V3HfCN3 in P4mm by PBEsol => electronic DOS in a window of about ±0.2 eV centered on the Fermi energy 0.763 states/eV per atom, polycrystalline shear modulus in the Voigt-Reuss-Hill approximation 165.3 GPa, Hill-averaged Young's modulus 415.9 GPa, elastic constant C11 535.8 GPa, elastic constant C12 235.1 GPa, elastic constant C13 129.6 GPa
A15 Nb3Sn in Pm-3n, +1.5% biaxial strain in the (001) plane, other dimensions held by r2SCAN => electronic DOS in a window of about ±0.2 eV centered on the Fermi energy 1.280 states/eV per atom, mean in-plane stress σ∥ (positive = tensile) 4.748 GPa
Heusler TiRu2Al in Fm-3m, lattice fixed to that of WRu2Al by r2SCAN (remark: doubtful: the average over energy may be far from the value at the Fermi level itself, and can even change the other way) => electronic DOS in a window of about ±0.2 eV centered on the Fermi energy 0.890 states/eV per atom
alpha-titanium in P63/mmc, (0001) biaxial strain, ε = +3% by PBEsol => electronic DOS in a window of about ±0.2 eV centered on the Fermi energy 1.107 states/eV per atom, average Fermi velocity 2.619 10⁵ m/s, free-carrier plasma energy averaged over all directions 3.947 eV, ab-plane unscreened plasma frequency 4.056 eV, intraband plasma energy for polarisation parallel to the c axis 3.718 eV, directionally averaged resistivity–mean free path product 11.62 10⁻¹⁶ Ω m² [measured: unstrained Ti (P63/mmc): plasma energy 2.52 eV (Drude fit by eye to infrared optical constants)]